Computed values

gray arsenic in R-3m
functional: revTPSS, Reuss's bound, as under hydrostatic pressure
B0: 37 GPa
experiment: bulk modulus 41.2 GPa (single crystal, single-crystal X-ray diffraction in helium at room temperature)

rutile titania, structure from r2SCAN relaxation
functional: DFT-HSE06
calculated E_gap: 3.37 eV
experiment: band gap 3.1 eV (rutile, nominal reported gap)

Ti2AlC MAX phase in P63/mmc
functional: DFT-PBEsol
magnetic moment: 0.00 μ_B/atom

YNi2B2C in I4/mmm
functional: BEEF-vdW
longitudinal acoustic velocity (vL): 6.73 km/s
shear-wave speed: 3.44 km/s
Debye temperature θD: 512 K
experiment: Debye temperature 533 K (single crystal, calorimetric, from 8 T normal-state data at 3.5-20 K, heat-pulse thermal relaxation calorimetry)

alpha-Bi2O2(SeO3) in Aem2
functional: revPBE
clamped-ion dielectric permittivity ε(∞): 4.52

FeB-type titanium monosilicide
functional: DFT-PBEsol
V/N: 14.5 Å³/atom

L12-ordered CrPt3
functional: r2SCAN+D4
ΔHf: -0.33 eV per atom

gadolinium lithium fluoride in I41/a
functional: BLYP
clamped-ion dielectric permittivity ε(∞): 2.38

RDP in I-42d
functional: rVV10
ΔHf: -1.87 eV per atom
experiment: formation enthalpy -1569.7 kJ/mol, or -2.0336 eV/atom (298 K)

BaV6O11 in P63/mmc
functional: SCAN
lattice constant a: 5.795 Å
cell length c: 13.227 Å

rock-salt EuSe in Fm-3m
functional: r2SCAN0
lattice constant a: 6.216 Å
experiment: a = 6.194 Å

zircon-type dysprosium vanadate
functional: rev-vdW-DF2
elastic stiffness coefficient c33: 312 GPa
elastic stiffness coefficient c44: 46.3 GPa
elastic stiffness coefficient c66: 17.2 GPa
experiment: C66 15 GPa

D-type erbium sesquisulfide
functional: vdW-DF2
V/N: 24.8 Å³/atom
experiment: volume 22.95 Å³/atom (diffraction)

niningerite (magnesium sulphide)
functional: HSE06+D3
B0: 88 GPa
experiment: bulk modulus 78.9 GPa (powder, high-pressure equation of state)

AlB2-type magnesium diboride
functional: r2SCAN+D4
longitudinal acoustic velocity (vL): 11.1 km/s
shear-wave speed: 6.99 km/s
Debye temperature θD: 1055 K
experiment: Debye temperature 920 K (calorimetric, effective value from 300 K specific heat)

huntite-type gadolinium iron borate
functional: BEEF-vdW
isotropic modulus of rigidity: 48.9 GPa
isotropic Young's modulus: 132 GPa
Poisson coefficient ν in the isotropic approximation: 0.353
elastic stiffness coefficient c11: 278 GPa
elastic stiffness coefficient c12: 161 GPa
elastic stiffness coefficient c13: 88.7 GPa